Simulation summary

## MnFeCo (I4mm, no. 107), -2% uniaxial strain along [100]
GGA-PBEsol results
density: 8.547 g/cm³
mean distance to the nearest neighbour: 2.413 Å
shortest distance from Co to its first shell of neighbours: 2.406 Å
longest distance from Co to its first shell of neighbours: 2.428 Å
mean transverse strain: 0.721 %

## NbPt<sub>2</sub>Te<sub>6</sub> (C2/m, no. 12)
GGA-PBEsol results
density: 9.027 g/cm³
mean distance to the nearest neighbour: 2.709 Å
lattice constant a: 20.47 Å
lattice constant b: 3.932 Å
lattice constant c: 5.707 Å
β of the conventional cell: 90.16 °

## wurtzite InSb (P6<sub>3</sub>mc, no. 186)
GGA-PBE results
density: 5.444 g/cm³
mean distance to the nearest neighbour: 2.859 Å
lattice constant a: 4.661 Å
lattice constant c: 7.670 Å
mean distance from the In site to its 4 nearest neighbours: 2.862 Å
expt.: InSb (P63mc): a = 4.571, c = 7.522 Å (nanostructure, X-ray diffraction); InSb (cubic, F-43m): density = 5.775 g/cm³ (300 K)

## ordered SnS<sub>0.5</sub>Se<sub>0.5</sub> (P2<sub>1</sub>/c, no. 14)
rev-vdW-DF2 results
density: 5.539 g/cm³
mean distance to the nearest neighbour: 2.691 Å
lattice constant a: 6.023 Å
lattice constant b: 11.55 Å
lattice constant c: 6.016 Å
β of the conventional cell: 93.51 °

## Ti<sub>2</sub>Ge (R-3m, no. 166)
GGA-PBE results
density: 5.081 g/cm³
mean distance to the nearest neighbour: 2.526 Å
lattice constant a: 3.622 Å
lattice constant c: 14.53 Å
mean distance from the Ge site to its 6 nearest neighbours: 2.526 Å

## Ta2Nb3C5 (C2/m)
r²SCAN results
density: 10.39 g/cm³
mean distance to the nearest neighbour: 2.224 Å
lattice constant a: 10.50 Å
lattice constant b: 3.163 Å
lattice constant c: 7.752 Å
β of the conventional cell: 119.5 °

## Zr<sub>2</sub>SnO<sub>3</sub> (P-6m2, no. 187)
GGA-PBEsol results
density: 6.930 g/cm³
mean distance to the nearest neighbour: 2.311 Å
lattice constant a: 3.113 Å
lattice constant c: 9.972 Å
mean distance from the Sn site to its 12 nearest neighbours: 3.019 Å

## ordered Cd<sub>0.5</sub>Zn<sub>0.5</sub>S (P3m1, no. 156)
GGA-PBE results
density: 4.355 g/cm³
mean distance to the nearest neighbour: 2.412 Å
lattice constant a: 4.008 Å
lattice constant c: 6.630 Å
shortest distance from Cd to another atom: 2.523 Å

## geversite (PtSb<sub>2</sub>), +2% biaxial strain in the (001) plane
r²SCAN results
density: 10.28 g/cm³
mean distance to the nearest neighbour: 2.706 Å
shortest distance from Pt to its first shell of neighbours: 2.706 Å
longest distance from Pt to its first shell of neighbours: 2.737 Å
strain normal to the (001) plane: -0.845 %
expt.: unstrained PtSb2 (Pa-3): density = 10.964 g/cm³ (300 K)

## ZrPtGe (P4/nmm, no. 129)
GGA-PBEsol results
density: 9.670 g/cm³
mean distance to the nearest neighbour: 2.709 Å

## GaBP2 (I212121)
GGA-PBE results
density: 3.759 g/cm³
mean distance to the nearest neighbour: 2.102 Å
lattice constant a: 5.013 Å
lattice constant b: 5.122 Å
lattice constant c: 19.61 Å

## ZrSi<sub>2</sub>C<sub>3</sub> (P3m1, no. 156)
r²SCAN results
density: 4.129 g/cm³
mean distance to the nearest neighbour: 1.934 Å
lattice constant a: 3.233 Å
lattice constant c: 16.29 Å
mean distance from the Zr site to its 4 nearest neighbours: 2.135 Å